rhombohedral Al3CrZn2O8 in R-3m, No. 166, neutral Zn monovacancy, 28-atom simulation cell; r²SCAN+rVV10 (remark: doubtful: the run may have ended in a false, metastable or unconverged electronic or spin state); largest on-site spin moment: 2.139 μB
cubic V4MgS8 in F-43m, No. 216, (001) slab, 14.6 Å thin film; HLE16; largest on-site spin moment: 2.292 μB
orthorhombic Fe3O4 in Amm2, No. 38; HSEsol; largest on-site spin moment: 3.963 μB [experimental value: Fe3O4 (Fd-3m): ordered moment = 3.6 μB (single crystal, for Fe, 298 K, B (octahedral) site, possibly 1.2% Ti, room temperature uncertain)]
hexagonal CuF3 in P6322, No. 182, neutral F monovacancy, 24-atom simulation cell; r2SCAN meta-GGA; largest on-site spin moment: 1.145 μB
tetragonal NiPtFe2N in P4/mmm, No. 123; HSE06 hybrid DFT; largest on-site spin moment: 3.243 μB
rhombohedral NpO2F2 in R-3m, No. 166, sheet, 3 monolayers; MS0; largest on-site spin moment: 1.062 μB
orthorhombic CuGeO3 in Pmma, sheet, 1 layer; HSE03 (remark: not the ground state); largest on-site spin moment: 0.723 μB
monoclinic PtNi2F8 in C2/m, No. 12, (110) slab, 10.8 Å thin film; HSE06 hybrid DFT (remark: not the ground state); largest on-site spin moment: 1.800 μB
Rb2RuCl5Br in I4mm; HSE06 hybrid DFT; largest on-site spin moment: 1.568 μB
triclinic Pt6Cs12CP11 in P1, No. 1; WC; largest on-site spin moment: 0.262 μB
Li3Tl12SF14 in P1; r2SCAN meta-GGA; largest on-site spin moment: 0.346 μB
trigonal Cs2Sb2Al2O7 in P-3m1, No. 164, Ba substituting for Cs, 1/6 substitution; TASK; largest on-site spin moment: 0.049 μB
rock-salt NpN; HSE06 hybrid DFT; largest on-site spin moment: 2.858 μB [experimental value: ordered moment = 1.4 μB (for Np)]
monoclinic Sn2Si5 in C2/m, No. 12, Bi substituting for Si (site 2 of 5), 1/30 substitution; HSE06 hybrid DFT; largest on-site spin moment: 0.079 μB
β-cristobalite SiO2 in I-42d, No. 122, Nb substituting for Si, 1/16 substitution; GGA-PBEsol (remark: doubtful: two programs disagree under PBEsol); largest on-site spin moment: 0.509 μB
tetragonal NiCs2Br5 in I4mm, No. 107, (100) slab, 18.8 Å thin film; HISS; largest on-site spin moment: 1.290 μB
orthorhombic TaFePb2O6 in Amm2, No. 38; r2SCAN meta-GGA (remark: not the ground state); largest on-site spin moment: 4.003 μB [experimental value: TaFePb2O6 (alloy, R3m): ordered moment = 3.08 μB (for Fe, 10 K, neutron powder diffraction)]
tetragonal UNI in P4/nmm, No. 129; r²SCAN+D3(BJ); largest on-site spin moment: 1.618 μB
orthorhombic Ni5Fe in Cmmm, No. 65, (010) slab, 5.2 Å thin film; HSE06 hybrid DFT; largest on-site spin moment: 3.214 μB
tetragonal Co2ErSi2 in I4/mmm, No. 139; GGA-PBEsol; largest on-site spin moment: 2.604 μB
rhombohedral Os2KCsF12 in R-3m, No. 166; mBJ; largest on-site spin moment: 2.621 μB
rhombohedral TlGdSe2 in R-3m, No. 166; HSEsol; largest on-site spin moment: 6.880 μB
CaCoC2O6 in R-3; PBEsol+U; largest on-site spin moment: 2.726 μB
monoclinic CrF5 in C2/c, No. 15; r2SCAN meta-GGA; largest on-site spin moment: 0.883 μB
tetragonal NiCo5Ir in I4mm, No. 107, (100) slab, 6.3 Å thin film; HSE06 hybrid DFT; largest on-site spin moment: 2.286 μB
tetragonal IrLi4O4 in I4/m, No. 87; r²SCAN+D3(BJ)-ATM (remark: not the ground state); largest on-site spin moment: 1.462 μB
hexagonal TaSe2 in P-6m2, No. 187, vanadium substituting for Ta (site 1 of 3), 1/12 substitution; r²SCAN+D3(BJ); largest on-site spin moment: 1.744 μB
CoPbO6At in P312, (11-20) surface, 7.8 Å film; SOGGA; largest on-site spin moment: 1.093 μB
monoclinic VTeSe4 in C2/m, No. 12, sheet, 3 monolayers; HSEsol; largest on-site spin moment: 1.745 μB
rhombohedral GaTiF6 in R-3, No. 148; r2SCAN meta-GGA; largest on-site spin moment: 0.791 μB
MgBi2O6 in P42/mnm, Pb substituting for Bi, 6.25% Pb; B1WC; largest on-site spin moment: 0.019 μB
KMnF4 in P21/c, (010) surface, 7.7 Å film; BEEF-vdW; largest on-site spin moment: 3.658 μB